Computed values

| crystal | symmetry | system | measured | functional | theoretical band gap E_g [eV] |
|---|---|---|---|---|---|
| CdMgPI | No. 156 | - | - | GW (G0W0@PBE) | 1.13 |
| Y4O3S3 | No. 10 | - | - | HSE06 | 1.70 |
| Ta3CN2 | Imm2 | - | - | revPBE | 0.00 |
| PbSnBa2O6 | No. 225 | (001)-plane biaxial strain: +2% | - | HSE06 | 0.00 |
| ordered Mg0.75Zn0.25O | No. 65 | - | - | LDA | 3.16 |
| Ge4SSe2Te | No. 8 | - | - | PBE0@PBE | 1.89 |
| SnSSe | No. 156 | - | SnSSe (alloy, P-3m1): band gap = 1.59 eV (nanostructure, diffuse reflectance) | HSE06@PBE | 0.96 |
| Cd4Sb2Se | No. 187 | - | - | PBEsol | 0.00 |
| SnC | No. 216 | lattice fixed to that of WC | - | SCAN | 1.47 |
| Mo3NbS8 | No. 25 | strained +4.5% in shear between [100] and [001] | - | PBE+D3(BJ) | 0.00 |
| Mo2WNbSe8 | No. 25 | - | - | PBEsol | 0.00 |
| InGa2BAs4 | No. 6 | (001)-plane biaxial strain: +3.6%, cell clamped out of plane | - | PBEsol | 0.00 |
| ordered Mg0.5Cd0.5F2 | No. 65 | (010)-plane biaxial strain: +3% | - | HSE06 | 6.12 |
| GaInSc2O6 | No. 164 | +3% strain along the [11-20] axis, no transverse cell relaxation | - | PBEsol | 1.66 |
| Ni2CoMg6 | No. 3 | (001)-plane biaxial strain: +1% | - | PBE | 0.00 |
| Ga5InN6 | No. 146 | - | - | rev-vdW-DF2 | 1.10 |